Computed values

SCAN run on Zr3Al (#221) finished: volume = 20.9 Å³/atom; vs experiment: volume = 21.18 Å³/atom (diffraction)